1. Ta8Si (space group I4/mmm): DFT (r2SCAN) volume 17.5 Å³/atom
2. PdCo (space group P4/nmm): DFT (r2SCAN) density of states within about 0.2 eV of the Fermi level 0.910 states/eV per atom, mean Fermi velocity 3.461 10⁵ m/s, spin polarisation near the Fermi level -71.67 %, largest spin moment on one atom 2.134 μB, orbital moment of the most magnetic element 0.089 μB; vs observed: Co0.5Pd0.5 (alloy, Fm-3m): ordered moment 1.97 μB (for Co, magnetic diffuse neutron scattering)
3. Pt2LaSrP2 (space group P-3m1), -2% equibiaxial strain in (0001): rev-vdW-DF2 density of states within about 0.2 eV of the Fermi level 0.300 states/eV per atom
4. MgSnPb3Te5 (space group R3m), -1% uniaxial strain parallel to [11-20]: DFT (PBEsol) mean electron mass 0.18 m_e
5. VZrN2 (space group P3m1), -1% equibiaxial strain in (0001): DFT (PBEsol) volume 10.0 Å³/atom
6. BaCa2GaO4F (space group I4/mcm): DFT (r2SCAN) volume 13.7 Å³/atom
7. Rh2CrTe4 (space group C2/m), -3% (100) biaxial strain, out-of-plane dimension fixed: BEEF-vdW density of states within about 0.2 eV of the Fermi level 0.654 states/eV per atom, spin polarisation near the Fermi level 2.38 %, largest spin moment on one atom 2.348 μB
8. C8H8OSe2 (space group P-1), under an applied pressure of 2 GPa: BEEF-vdW (remark: doubtful) mean electron mass 4.47 m_e
9. thortveitite-type In2Si2O7, -4.5% equibiaxial strain in (010): hybrid DFT (HSE06) calculated band gap 4.79 eV
10. NiLa2S4 (space group Fmmm): hybrid DFT (HSE06) volume 21.6 Å³/atom
11. okayamalite (Ca2B2SiO7), -1% uniaxial strain parallel to [100]: DFT (r2SCAN) (remark: doubtful) hole mass (harmonic mean over directions) 4.613 m_e
12. SnAl2Fe3 (space group P-3m1): DFT (PBEsol) bulk modulus 188 GPa